Calculated properties

ordered W₀.₅Mo₀.₅O₃ in P4cc, Ta_Mo, 1 out of 4 / PBEsol / substitution energy: -1.13 eV
AuBr, Te_Br in a sheet, doped with 25% tellurium / WC (remark: doubtful: the cells may differ in a second way, such as a distortion that only some of them made, so their differences needn't come from the stated change) / total spin moment per cell: 0.001 μB / largest local spin magnetic moment μ_spin: 0.000 μB
MgCdS2 in P3m1, (11-20) surface, 8.2 Å film / PBEsol / surface energy: 0.53 J/m2
C15b Laves phase MgCu₄Sn, Zn_Cu, 1 out of 16 / PBE / DOS near EF (about ±0.4 eV): 0.124 states/eV per atom
ordered In₀.₅Al₁.₅O₃ in R3, Sn_In, 1 out of 4 / PBEsol / a-axis lattice constant: 4.981 Å / lattice parameter c: 13.32 Å / mean distance between the dopant and its 6 nearest neighbours: 2.221 Å / relative change in volume per atom: 0.653 %
ordered Hg₀.₅Zn₀.₅S in P3m1, P_S (site 1 of 6), 1 out of 18 / r2SCAN / a-axis lattice constant: 3.965 Å / lattice parameter c: 19.91 Å / mean distance between the dopant and its 4 nearest neighbours: 2.398 Å / relative change in volume per atom: -0.062 %
TaSiC₂ in P3m1, Ti_Ta (site 1 of 2), ε_biaxial = +1.5%, strain plane (0001) in the ordered-cell basis, doping level 1/8 / PBE / DOS near EF (about ±0.4 eV): 0.236 states/eV per atom
ordered PtGe₀.₅Si₀.₅, film with its surfaces parallel to the (001) planes, roughly 7 angstroms thick, using the ordered phase's crystallographic axes, outermost germanium atoms replaced by vanadium / AM05 / magnetic moment: 0.26 μ_B/atom
tetragonal NaTaO3 in P4/mbm / LDA / a-axis lattice constant: 5.427 Å / lattice parameter c: 3.936 Å; vs experiment: a = 5.508, c = 3.882 Å (tetragonal perovskite, powder, sol-gel, 50 nm crystallites, X-ray diffraction)
alpha-cristobalite SiO2 in P41212 / non-SCC DFTB (tight binding) / cell volume per atom: 13.5 Å³ per atom; vs experiment: volume = 14.27 Å³/atom (296 K, diffraction)
cubic Laves phase NbCr₂, W_Cr, 1 out of 16 / r²SCAN+rVV10 (remark: doubtful) / DOS near EF (about ±0.4 eV): 0.916 states/eV per atom
1T-SnSe₂ in P3̄m1, nanosheet, 2 monolayers / HSE06@PBE / VBM depth below vacuum: 6.37 eV